First-principles data

DFT-LDA gives RbNiCl3 (P63/mmc) (remark: doubtful: it includes the strain energy of another functional's geometry) a formation energy per atom of -1.35 eV atom⁻¹. DFT (PBE) gives the (110) surface plane of rock-salt indium mononitride (#225) (film thickness 8.2 Å) an electron work function of 4.31 eV. DFT-LDA gives an atomically thin sheet of monoclinic SO6I2 (#15) (1 ML) an ionization potential of 7.53 eV. DFT (PBEsol) predicts that rhombohedral Sb (R-3m) (remark: doubtful) has a near-Fermi-level density of states (DOS, window half-width ≈ 0.2 eV) of 0.086 states/eV per atom. DFT (PBE) predicts that the (100) surface of InBi (P4/nmm) (5.0 Å film) has a computed bandgap energy of 0.00 eV. HSE06@PBE gives a sheet of Ga3SeS2 an ionization potential of 6.38 eV. WC predicts that the (111) surface plane of bcc elemental iron (#229) (film thickness 7.2 Å) has a magnetic moment per atom of 2.27 Bohr magnetons per atom. DFT (PBE) predicts that monoclinic ordered In0.6Al0.2Ga0.2As0.2Sb0.8 (#8) has an In3Al2AsSb4–In3Ga2AsSb4 mixing energy (Cm endmembers as reference) of -5.447 meV per atom. HSE06@PBE predicts that Vac_O^0 in stishovite (silicon(IV) oxide) (#136) (24 atoms per supercell) has a computed largest spacing between adjacent energy levels near the Fermi level of 4.829 eV and a computed energy gap between occupied and unoccupied states of 4.829 eV. Measurements on undoped SiO2 (P42/mnm) find an optical gap of 8.75 eV (single crystal, 290 K, optical absorption threshold). r2SCAN+rVV10+SOC gives trigonal ordered WNbSe0.5S1.5Te2 (#156) (remark: doubtful: the average over energy may be far from the value at the Fermi level itself, and can even change the other way) a near-Fermi-level density of states (DOS, window half-width ≈ 0.4 eV) of 0.426 states/eV per atom. DFT (PBE) predicts that the (010) surface plane of orthorhombic ordered ScTa0.5Nb0.5O4 (#65) (film thickness 10.4 Å) has a surface formation energy of 0.45 J/m². PBE0@PBE predicts that 2H-tungsten(IV) telluride has a computed bandgap energy of 1.81 eV. Experiment gives WTe2 (1T', 6-layer polytype) a band gap of 0.06 eV (quantum spin Hall monolayer on bilayer graphene/6H-SiC, scanning tunneling spectroscopy). r2SCAN+rVV10 gives the (10-10) surface plane of hexagonal cadmium(II) telluride (film thickness 16.2 Å) an electron affinity (EA) of 4.13 eV. Measurements on CdTe (F-43m) find an electron affinity of 4.28 eV. DFT-LDA predicts that a neutral O vacancy (next to 2 Ti and 1 V) in TiVO4 (Cmmm) (24-atom cell) (remark: doubtful: the average over energy may be far from the value at the Fermi level itself, and can even change the other way) has a near-Fermi-level density of states (DOS, window half-width ≈ 0.4 eV) of 0.505 states/eV per atom and a degree of spin polarisation around E_F of 72.36 %. HSE06 hybrid DFT predicts that the (100) surface plane of monoclinic ordered SnSe0.5Te0.5 (#12) (film thickness 14.2 Å) (remark: doubtful: the gap is so narrow that the bands may be crossed or inverted) has a computed bandgap energy of 0.05 eV. PBE+D3(BJ) gives an atomically thin sheet of monoclinic BiSbS3 (#12) (2-layer) an electron affinity (EA) of 5.23 eV.